rhombohedral Ga2SbAs [R3m], superlattice period 2 + 2 by PET-OMat-S (machine-learned potential) → average volume per atom 26.9 A^3/atom
ZnTi2N MAX phase, -2.4% [1-100] uniaxial strain by DFT-PBEsol → average volume per atom 12.6 A^3/atom
cubic copper cobalt phosphide CuCoP [F-43m] by rev-vdW-DF2 → average volume per atom 12.3 A^3/atom
hexagonal titanium tungsten nitride TiW3N4 [P-6m2] by r2SCAN-L → average volume per atom 10.1 A^3/atom
Mn3Si [Fm-3m] by DFT-r2SCAN (remark: doubtful) → average volume per atom 10.8 A^3/atom [observed: volume = 11.71 Å³/atom (diffraction)]
trigonal indium aluminum nitride In2AlN3 [P3m1], -1% [0001] uniaxial strain by DFT-PBEsol → average volume per atom 13.6 A^3/atom
tetragonal ZnLiAsO4 [I-4] by PET-OMAD-S+D3(BJ) (machine-learned potential) → average volume per atom 12.6 A^3/atom
hexagonal Sr2Ge3Al [P-6m2] by DFT-r2SCAN → average volume per atom 25.5 A^3/atom
VCoGe [P63/mmc] by DFT-r2SCAN → average volume per atom 12.2 A^3/atom
monoclinic magnesium tantalum niobium nitride Mg4TaNbN6 [C2] by DFT-r2SCAN → average volume per atom 12.3 A^3/atom
trigonal InSiCN [P3m1] by DFT (LDA) → average volume per atom 12.2 A^3/atom
rhombohedral zinc lead fluoride ZnPbF6 [R-3], +1% [1-100] uniaxial strain by DFT-PBEsol → average volume per atom 14.4 A^3/atom [observed: unstrained ZnPbF6 (R-3): volume = 13.86 Å³/atom (diffraction)]
Cs4TlI4Cl [I4], -1.6% uniaxial strain along [100] by DFT-PBEsol → average volume per atom 50.2 A^3/atom
EuGe2-type barium silicide, at 2 gigapascals by r2SCAN+D3(BJ) → average volume per atom 24.4 A^3/atom [observed: BaSi2 (P-3m1) at ambient pressure: volume = 25.20 Å³/atom (diffraction)]
orthorhombic intermetallic SrIn4AgPd2 [Immm] by PET-OMat-S (machine-learned potential) → average volume per atom 23.2 A^3/atom
rhombohedral intermetallic SrCaPt3Zn [R3m] by BEEF-vdW → average volume per atom 20.1 A^3/atom
tetragonal scandium aluminum nitride Sc3AlN4 [I4/mmm], biaxially strained by +0.5% in the (001) plane by vdW-DF-cx → average volume per atom 10.7 A^3/atom
tetragonal lanthanum yttrium scandium antimonide La3YSc4Sb4 [I4mm] by r2SCAN+SOC → average volume per atom 28.0 A^3/atom
BaSr4N2Se2 [C2/m] by PBEsol0 → average volume per atom 26.4 A^3/atom
CoSnF6 [R-3] by r2SCAN+rVV10 → average volume per atom 12.7 A^3/atom [observed: volume = 13.65 Å³/atom (diffraction)]
trigonal Ga3InP3Sb [P3m1], biaxially strained by -0.8% in the (11-20) plane by HSEsol+SOC → average volume per atom 22.8 A^3/atom
NiAs-type titanium monoarsenide [P63/mmc], at 4 gigapascals by PET-OMAD-S (machine-learned potential) (remark: doubtful: it relaxed to a cell whose proportions differ from the given one's by over 8%) → average volume per atom 16.4 A^3/atom
trigonal AlB2N3 [P3m1], biaxially strained by -1% in the (11-20) plane by DFT (LDA) → average volume per atom 7.1 A^3/atom
orthorhombic InB6P7 [Imm2] by MACE-MPA-0 (machine-learned potential) → average volume per atom 13.1 A^3/atom
trigonal GaB2P3 [P3m1], biaxially strained by -0.8% in the (0001) plane by DFT-r2SCAN → average volume per atom 14.1 A^3/atom
Ga4NP2Sb [P3m1], +1% uniaxial strain along [1-100] by HISS → average volume per atom 19.6 A^3/atom
Rh2CuAl [Fm-3m] by OFR2 → average volume per atom 12.9 A^3/atom
NbMo3Ru4 [P-6m2] by DFT-HSE06 → average volume per atom 14.5 A^3/atom
rhombohedral Ga2In2SbAs3 [R3m] by DFT-PBEsol → average volume per atom 26.9 A^3/atom
r-boron monosulfide [R-3m] by optB88-vdW → average volume per atom 13.8 A^3/atom
full-Heusler NbFe2Al [Fm-3m], +2% biaxial strain in the (110) plane by DFT (LDA) → average volume per atom 12.5 A^3/atom
rhombohedral lanthanum indium fluoride LaInF6 [R-3] by SevenNet-l3i5 (machine-learned potential) → average volume per atom 21.3 A^3/atom